First-principles data

* RuCoNiAl3 in P4mm, ε_biax = -1% in the (001) plane: r²SCAN+rVV10 cell volume per atom 11.9 Å³ per atom
* HgTlAs3O6 in R3: r²SCAN+rVV10 cell volume per atom 18.9 Å³ per atom
* HfTi3Pd2 in P4mm: HSE06 average DOS within approximately ±0.2 eV of the Fermi level 0.507 states/eV per atom
* CuNbO3 in C2/m, ε_biax = +2% in the (001) plane: HSE06 a 9.754 Å, b 8.720 Å, c lattice constant 6.826 Å, ρ 4.682 g/cm3, average nearest-neighbor distance ⟨d_NN⟩ 1.840 Å, shortest bond length from Nb to its first coordination sphere 1.770 Å [experimental value: CuNbO3 (C2/m): a = 9.499, b = 8.439, c = 6.768 Å (powder X-ray diffraction, on the paper's own axes)]
* LaLu2In in P4/mmm: PBEsol+SOC average DOS within approximately ±0.2 eV of the Fermi level 0.905 states/eV per atom
* SnPbTi2O6 in P4mm: r²SCAN+rVV10 cell volume per atom 12.9 Å³ per atom
* Sb2Al3As5 in I-4m2, under 3 GPa: optB88-vdW theoretical bandgap energy 0.00 eV
* Pd9InSn2 in P-3m1: PET-OMat-S (machine-learned potential) cell volume per atom 16.5 Å³ per atom
* ilmenite-type ZnSnO3 in R-3: HSE06 cell volume per atom 11.4 Å³ per atom
* Hg4SeTe3 in P3m1: MACE-MPA-0 (machine-learned potential) elastic constant C44 11.23 GPa, Hill-averaged Poisson ratio 0.337, polycrystalline longitudinal elastic wave velocity v_l 2.682 km s⁻¹, transverse acoustic velocity v_T in polycrystalline form 1.329 km s⁻¹, elastic-constant Debye temperature T_D 135.1 K
* mercury monobromide (HgBr) in I4/mmm: HSE06+D3 (remark: doubtful: two programs disagree under rev-vdW-DF2) theoretical bandgap energy 3.12 eV
* VPd2Au in P4/mmm, +1.5% [100] uniaxial strain, lateral dimensions fixed: r2SCAN (remark: without LO-TO splitting) highest Γ-point phonon frequency 266 1/cm
* Mg6CdO7 in I4/mmm: PBEsol directional harmonic mean hole mass ⟨1/m_h*⟩⁻¹ 0.614 m_0, G_VRH 99.53 GPa, Young's modulus (Voigt–Reuss–Hill average) 246.0 GPa, elastic constant C11 305.4 GPa, elastic constant C12 71.45 GPa
* CdGe2Cl6 in C2/m: r²SCAN+rVV10 (remark: doubtful) directional harmonic mean hole mass ⟨1/m_h*⟩⁻¹ 1.570 m_0
* Nb6InSn in Pm-3, ε_[001] = -1%, uniaxial: r2SCAN average DOS within approximately ±0.2 eV of the Fermi level 1.406 states/eV per atom, E(ε) − E(0) 0.404 meV per atom, uniaxial stress (tension positive) -1.169 GPa
* PtAu in P63/mmc: r2SCAN phonon-limited basal-plane resistivity at 300 K 5.814 μΩ·cm, ρ_ph(300 K) along c 5.475 μΩ·cm, total EPC strength λ 0.262, electronic MFP λ_e (T = 300 K) 17.52 nm [experimental value: Au0.5Pt0.5 (alloy): resistivity 43.5 μΩ cm (quenched single-phase solid solution, approximate maximum near 50% Au)]